kirschsteinite (CaFeSiO<sub>4</sub>) / r2SCAN+U / heat of formation -2.82 eV atom⁻¹
LaIn3Al8Sb12 in P1 / HSEsol / heat of formation -0.27 eV atom⁻¹
Fe<sub>6</sub>AlGe in R-3m, rhombohedral, (01-12) surface plane / DFT-r2SCAN / E<sub>surf</sub> 2.12 J/m^2
wurtzite GaN in P63mc, Rh on Ga's site / r2SCAN, against HSE06's band edges / donor transition level below the conduction band minimum 1.55 eV / acceptor level above the VBM 2.23 eV / deepest defect level measured from the nearest band edge 1.55 eV
Mg<sub>2</sub>Ga<sub>2</sub>S<sub>5</sub> in P-3m1, trigonal / r2SCAN+rVV10 / volumetric mass density 3.22 g/cc / signed distance to the hull of all other phases (positive above) 8 meV per atom / cohesive energy 4.00 eV atom⁻¹
CaGe<sub>4</sub>O<sub>9</sub> in C2, monoclinic / DFT-r2SCAN / electronic contribution to the dielectric constant from r2SCAN 3.27
K<sub>2</sub>SnSe<sub>3</sub> in P2<sub>1</sub>/c, monoclinic / DFT-HSE06 / computed smallest direct band-gap energy E<sub>g</sub>,dir 2.58 eV / computed band gap including spin-orbit coupling 2.52 eV / volumetric mass density 3.27 g/cc / signed distance to the hull of all other phases (positive above) -18 meV per atom [observed: K2SnSe3 (triclinic, P-1): density 3.53 g/cm³ (single crystal, calculated from X-ray cell)]
Sc<sub>3</sub>Ni<sub>2</sub> in P4/mbm, tetragonal, (210) surface plane, without spin polarization / DFT-r2SCAN / E<sub>surf</sub> 1.41 J/m^2
CoAs in P63/mmc, (10-11) surface / r2SCAN+rVV10 / E<sub>surf</sub> 1.48 J/m^2
Cu3InTe4 in P-4m2 / DFT-r2SCAN / shear modulus 15 GPa / E 41 GPa
Zn<sub>2</sub>GaPN<sub>4</sub> in I-4, tetragonal, Sn on the P site (SnP) / the study of a defect (r2SCAN, against HSE06's band edges) / ΔE<sub>f</sub> of the defect at midgap under optimal growth conditions for its formation 3.89 eV / E<sub>form</sub> (lowest-energy defect site, midgap E<sub>F</sub>, growth conditions favouring the defect) 3.89 eV
Zr<sub>5</sub>Te<sub>4</sub> in I4/m, tetragonal / r2SCAN+rVV10 / computed bandgap 0.00 eV
Zr<sub>2</sub>Au<sub>3</sub>Al<sub>4</sub> in Cmce, orthorhombic / DFT-r2SCAN / volume per atom 17.6 Å³/atom
CoSbS in P213 / DFT-r2SCAN / volume per atom 16.5 Å³/atom [observed: CoSbS (Pmn21): volume 17.15 Å³/atom (diffraction)]
paraelectric lithium niobate / DD-r2SCANH with spin-orbit coupling / computed bandgap 4.40 eV [observed: LiNbO3 (R3c): optical gap 3.7 eV (298 K)]
La10Bi8O27 in P1, neutral Bi vacancy / DFT-r2SCAN / ΔM<sub>tot</sub> per vacancy 1 Bohr magnetons